At the DFT (r2SCAN) level, MnO3Sn (space group R3c) shows a largest atomic spin magnetic moment of 4.483 μB.

At the PBE+U level, Tl2MnF4 (space group P4122) shows a largest atomic spin magnetic moment of 4.670 μB.

At the DFT (r2SCAN) level, FeO10P2V2 (space group P2_1/c) shows a largest atomic spin magnetic moment of 3.640 μB.

According to DFT (PBE), CoF2 (space group P42/mnm) has a largest atomic spin magnetic moment of 2.589 μB. As measured, it has an ordered moment of 2.57 μB (for Co, at a low temperature).

According to DFT (PBE), CaNiSi2O6 (space group C2/c) has a largest atomic spin magnetic moment of 1.622 μB.

At the PBE+U level, Fe2Mn2O8Sr (space group R-3) shows a largest atomic spin magnetic moment of 4.130 μB.

At the BLYP level, NiMn2SnO6 (space group R3) (remark: not the ground state) shows a largest atomic spin magnetic moment of 4.176 μB.

At the B3LYP level, CuFeC2O6 (space group R-3) (-2.25% biaxial strain in the (0001) plane, other dimensions held) shows a largest atomic spin magnetic moment of 3.916 μB.